First-principles data

- Cs2KCoF6 (P-1, no. 2): r²SCAN+U atomic volume 18.7 Å^3/atom
- Pd3Sn2P2 (R-3m, no. 166): r²SCAN+rVV10 E_f -0.28 eV atom⁻¹
- Sc3Sn (Pm-3n, no. 223): r2SCAN crystal density 4.59 g/cm³, energy above the convex hull of competing phases 63 meV/atom, cohesive energy of the solid 4.28 eV atom⁻¹, density of states at the Fermi energy 0.70 per eV per atom
- ordered Ba0.5Sr0.5Te (Fm-3m, no. 225): PBE net magnetic moment μ 0.00 μB per atom
- RbCuZnF6 (Imma): r2SCAN maximum local magnetic moment 1.17 Bohr magnetons, spontaneous magnetization 0.00 T, magnetic energy difference ΔE = E_other − EFM (lowest-energy other order) -80 meV per magnetic atom
- HB2O2 (Fdd2): PBE net magnetic moment μ 0.00 μB per atom
- ScTaFe4 (P-3m1, no. 164): PBE maximum local magnetic moment 1.85 Bohr magnetons, spontaneous magnetization 0.83 T, unsigned degree of spin polarisation at EF 2 %, magnetic energy difference ΔE = E_other − EFM (lowest-energy other order) 17 meV per magnetic atom; vs experiment: ScTaFe4 (alloy, P63/mmc): ordered moment = 0.32 μB (for Fe, 1.5 K, neutron powder diffraction)
- Ba2NiPoO6 (Fm-3m, no. 225), transition: Néel: r²SCAN+U fit to orders paramagnetic Curie temperature θp by total-energy mapping of magnetic orders -446 K, spin-wave bandwidth (total-energy mapping method) 89 meV, spin-wave velocity vsw from exchange constants fitted to different magnetic orders 55.7 km/s
- ScNb3O6 (R-3, no. 148): PBE net magnetic moment μ 0.00 μB per atom
- Cs2Pb2S3 (R32, no. 155): HSE06 calculated min. direct gap 1.66 eV
- LiHfSe2 (P3m1, no. 156): r2SCAN atomic volume 20.1 Å^3/atom
- FeGaAs2O8 (P2/m): HSE06 redshift of the HSE06 gap Eg upon FM alignment of the moments 0.24 eV, Eg (HSE06, FM) 1.95 eV